First-principles data

Crystal	Space group	Case	Method	Result	experimental value
RbSnTe₂(112) surface	No. 140	-	r2SCAN	E_surf 0.1 J/m2	-
SrCa₂Ag(021) surface	No. 63	-	r2SCAN	E_surf 0.5 J/m2	-
monoclinic AgSbS₂	No. 15	-	the study of doping limits (r²SCAN, against HSE06's band edges)	n-type Fermi-level pinning position below the conduction band edge 0.60 eV	-
Zr₄Co₂Cd₂In₃	No. 55	-	r2SCAN	cell volume per atom 20 Å³ per atom	-
Ca₃AlTi₂Si₃O₁₄F	No. 2	-	r2SCAN	density ρ 3.50 g/cc; ΔE vs. competing phases 4 meV per atom; cohesive energy Ec 6.44 eV per atom	-
Tm3CdN	Pm-3m	(211) surface	r2SCAN	electron work function 3.2 eV	-
SrO₂	No. 139	N_{O} center	the study of a defect (r²SCAN, against HSE06's band edges)	defect formation energy (DFE) with EF at the center of the band gap, under defect-favoring growth conditions 2.77 eV	-
Ba2Zr2O5	P4/mmm	-	r2SCAN	cell volume per atom 16 Å³ per atom	-
defect chalcopyrite ZnGa2S4	I-4	-	HSE06	calculated minimum direct band gap 3.60 eV; calculated band gap including spin-orbit coupling 3.57 eV	-
CuAl₃₅As₃₆	No. 164	-	r2SCAN	K0 93 GPa	-
BaAg6Sn2	P4/mmm	neutral Sn vacancy	r²SCAN+rVV10	net magnetic moment of the vacancy supercell relative to the pristine supercell 0.00 Bohr magnetons	-
ScCl₃	No. 148	spin polarisation off	r²SCAN+rVV10	cell volume per atom 26 Å³ per atom	ScCl3 (R-3): volume = 26.11 Å³/atom (293 K, diffraction)
MnFe₅Al₆	No. 65	-	r2SCAN	K0 133 GPa	-
Sr₁₆Cr₇RhSb₈O₄₈	No. 87	-	r²SCAN+U	density ρ 6.10 g/cc; ΔE vs. competing phases 4 meV per atom	-
Ta3W4	I4/mmm	(112) surface	r2SCAN	electron work function 4.4 eV	-
HfNi₄Pd	No. 216	-	r2SCAN	shear modulus G 101 GPa; E-modulus 260 GPa	-